We ran SevenNet-l3i5 (machine-learned potential) on Zr₃N₂ (R3̄c) ((101̄0) plane strained biaxially by -0.5%) and found that its average volume per atom is 14.6 Å³/atom.
When ScIn₂GaO₆ (R3) ((0001) plane strained biaxially by -1%) is calculated with r2SCAN meta-GGA (remark: doubtful), the m_h* (harmonic average over directions) is 1.657 mₑ.
When PbTiO₃ (Pm3̄m) (under an applied pressure of 5 GPa) is calculated with DFT (PBEsol), the arithmetic mean of the Voigt and Reuss shear moduli is 106.6 GPa, the polycrystalline Young's modulus (Hill) is 274.1 GPa, the elastic stiffness constant C11 is 357.2 GPa, the elastic stiffness constant C12 is 140.3 GPa and the elastic stiffness constant C44 is 105.4 GPa. Measurements on PbTiO3 (P4mm) at ambient pressure find a Young's modulus of 81 GPa (298 K). Measurements on PbTiO3 (cubic paraelectric, Pm-3m) at ambient pressure find a C11 of 234 GPa (783 K) and a C44 of 62 GPa (783 K).
We ran r2SCAN meta-GGA on Ca₂AlAsO₆ (Fm3̄m) (under an applied pressure of 6 GPa) and found that its average volume per atom is 9.8 Å³/atom.
We ran LDA+SOC on WReS2Se2 (P3m1) and found that its electronic density of states near the Fermi level (within about 0.2 eV) is 0.489 states/eV per atom.
We ran DFT (PBEsol) on ZrNb5N6 (R32) and found that its electronic density of states near the Fermi level (within about 0.4 eV) is 0.281 states/eV per atom.
When Ti5SnN6 (C2/m) is calculated with DFT (PBEsol), the average volume per atom is 9.9 Å³/atom.
When Zr₆CoAl₂ (P6̄2m) (+4.5% uniaxial deformation along [112̄0]) is calculated with EAM (force field) (remark: doubtful: it relaxed to a cell whose proportions differ from the given one's by over 8%), the average volume per atom is 20.7 Å³/atom.
We ran DFT (PBEsol) on MoNiSi₂ (Pmn2₁) (remark: doubtful) and found that its electronic density of states near the Fermi level (within about 0.2 eV) is 0.206 states/eV per atom.
We ran DFT (PBE) on A-type La₂O₃ (-1% uniaxial deformation along [0001]) and found that its strain energy is 0.535 meV per atom and its σ_uniaxial (tensile > 0) is -0.903 GPa.
We ran DFT (PBEsol) on ordered In₀.₈Al₀.₂P (R3m) (+2% uniaxial deformation along [0001]) and found that its conduction-band effective mass is 0.07 mₑ.
We ran PET-OMat-S (machine-learned potential) on MnFeB₈ (P2/m) (remark: without LO-TO splitting) and found that its ω_max(Γ) is 901 cm^-1.
We ran DFT (PBE) on MnAs (P6₃/mmc) (initialized in the wurtzite phase) (remark: not the ground state) and found that its net spin moment is 1.63 μB/atom. In experiments on it, the saturation moment per atom is 1.7 μB (NiAs type, 0 K).
We ran DFT (PBEsol) on Zn₆SeS₂Te₃ (P31m) and found that its min. optical phonon freq. at Γ (imag. as negative) is 47.02 cm^-1.
We ran r2SCAN meta-GGA on 2H-ScCuO2 (P63/mmc) and found that its theoretical min. direct gap is 2.578 eV. Experimentally, ScCuO2 (3-layer polytype, R-3m) has an optical gap of 3.88 eV (powder, UV-vis absorption spectra).
We ran DFT-LDA on ZrMoS₄ (P6̄m2) (+1.5% uniaxial deformation along [112̄0]) and found that its strain energy is 1.695 meV per atom and its σ_uniaxial (tensile > 0) is 1.986 GPa.
We ran GW (G₀W₀@PBE) on CsGeBrI₂ (Cm) and found that its theoretical electronic band gap is 1.32 eV.
We ran HSE06@PBE on K3Na2Cl5 (Immm) (+1% uniaxial strain along [010], other dimensions held) and found that its theoretical min. direct gap is 6.372 eV.
When GaAl2AsSb2 (Pm) is calculated with PET-OMat-S (machine-learned potential) (remark: without LO-TO splitting), the ω_max(Γ) is 336 cm^-1.
We ran r2SCAN meta-GGA on CrW₃C₂N₂ (Fmm2) ((001) plane strained biaxially by +2.4%) and found that its electronic density of states near the Fermi level (within about 0.2 eV) is 0.404 states/eV per atom, its strain energy is 30.64 meV per atom and its mean in-plane stress σ_∥ (positive = tensile) is 19.99 GPa.
We ran DFT (PBE) on a 2D sheet of CaSn₃O₄ (under an in-plane biaxial strain of +3%) (remark: doubtful) and found that its electron affinity (EA) is 2.95 eV.
We ran r2SCAN meta-GGA on tetragonal rutile SnO₂ (under an applied pressure of 8 GPa) and found that its m_h* (harmonic average over directions) is 1.391 mₑ.
We ran DFT (PBEsol) on TiMo₃Al₂C₂ (P3m1) (+1% uniaxial deformation along [0001]) and found that its mean strain normal to the load axis is -0.274 %.
We ran r2SCAN meta-GGA on CsKPdBr₄ (Pmmm) (applied [100]–[010] shear of +6.75%) and found that its theoretical electronic band gap is 1.49 eV.